First-principles data

Calculations on BeZnGe2As4 (space group I-4) with r2SCAN (remark: without LO-TO splitting) yield a maximum zone-center phonon frequency (no LO-TO splitting) of 508 cm⁻¹.
With SevenNet-l3i5 (machine-learned potential), we obtain for VTiCN (space group R3m) (at 7.5 GPa) (remark: without LO-TO splitting) a maximum zone-center phonon frequency (no LO-TO splitting) of 658 cm⁻¹.
With HSE06, we obtain for distrontium copper trioxide (space group Immm) (remark: without LO-TO splitting) a maximum zone-center phonon frequency (no LO-TO splitting) of 518 cm⁻¹.
Calculations on PbZn3SSe3 (space group P3m1) with r2SCAN (remark: without LO-TO splitting) yield a maximum zone-center phonon frequency (no LO-TO splitting) of 281 cm⁻¹.
Calculations on kesterite copper zinc tin selenide (space group I-4) (-1% [001] uniaxial strain) with PBEsol (remark: without LO-TO splitting) yield a maximum zone-center phonon frequency (no LO-TO splitting) of 222 cm⁻¹. In the lab, unstrained Cu2ZnSnSe4 (I-4) shows a highest zone-centre phonon of 236 cm⁻¹ (powder, Raman).
Calculations on VFePt2 (space group P4/mmm) with PBEsol (remark: doubtful; without LO-TO splitting) yield a maximum zone-center phonon frequency (no LO-TO splitting) of 235 cm⁻¹.
Calculations on Rb4ClBr3 (space group Pm-3m) with PBEsol (remark: without LO-TO splitting) yield a maximum zone-center phonon frequency (no LO-TO splitting) of 97 cm⁻¹.
Calculations on Mg4STe3 (space group R3m) with r2SCAN (remark: without LO-TO splitting) yield a maximum zone-center phonon frequency (no LO-TO splitting) of 364 cm⁻¹.
Calculations on WC-type tantalum(IV) carbide (space group P-6m2) with r2SCAN (remark: without LO-TO splitting) yield a maximum zone-center phonon frequency (no LO-TO splitting) of 502 cm⁻¹.
Calculations on LuH2I (space group R-3m) with optB88-vdW (remark: without LO-TO splitting) yield a maximum zone-center phonon frequency (no LO-TO splitting) of 1204 cm⁻¹.
Calculations on Al3P2As (space group I-4m2) ((001) biaxial strain, ε = +1.5%) with PBEsol (remark: without LO-TO splitting) yield a maximum zone-center phonon frequency (no LO-TO splitting) of 425 cm⁻¹.
With PET-OMAD-S (machine-learned potential), we obtain for MgIn2GeN4 (space group I-42m) (-1.5% biaxial strain in (100), no Poisson relaxation) (remark: without LO-TO splitting) a maximum zone-center phonon frequency (no LO-TO splitting) of 693 cm⁻¹.